[PET-OMAD-S (machine-learned potential)] Sr3PtAl2InSn2 (Amm2): volume = 25 Å3/atom
[r2SCAN+rVV10] C2H6Cl5TaTe (Cmc21): volume = 17 Å3/atom [experimental value: volume = 17.25 Å³/atom (100 K, diffraction)]